Computed values

Crystal	Space group	System	expt.	Theory	Remark	Result
O2-lithium cobalt dioxide	#186	-	LiCoO2 (R-3m): volume = 8.06 Å³/atom (diffraction)	MACE-MPA-0 (machine-learned potential)	-	volume 8.5 Å³/atom
Lu2Pd2In	-	(100) film, about 8 Å thick (on the ordered crystal's own axes), with Sc for the outermost Lu	-	DFT (r2SCAN)	doubtful	density of states within about 0.2 eV of the Fermi level 0.597 states/eV per atom
rock-salt indium mononitride	-	-	-	DFT (PBE)	doubtful	density of states within about 0.2 eV of the Fermi level 0.026 states/eV per atom
monoclinic hafnium(IV) oxide	#14	(010) slab, thickness t = 10.4 Å	bulk HfO2 (monoclinic, P21/c): band gap = 5.8 eV	HSE06@PBE	-	calculated band gap 3.29 eV